Computed values

Calculations on CrB-type CaSi (space group Cmcm) with RPBE yield a formation energy of -0.6 eV per atom. When it is measured, the formation enthalpy is -99.21 kJ/mol (powder, 298 K, Knudsen effusion mass spectrometry and microbalance).
Calculations on Al2Hf (space group P6/mmm, #191) with PET-MAD-S 1.6 (machine-learned potential) yield a formation energy of -0.4 eV per atom.
With vdW-DF-C09, we obtain for zinc germanium nitride (space group R-3m, #166) (remark: doubtful: it includes the strain energy of another functional's geometry) a formation energy of -0.2 eV per atom.
With DFT (LDA), we obtain for Rb3TaO8 (space group I-42m) a formation energy of -1.7 eV per atom.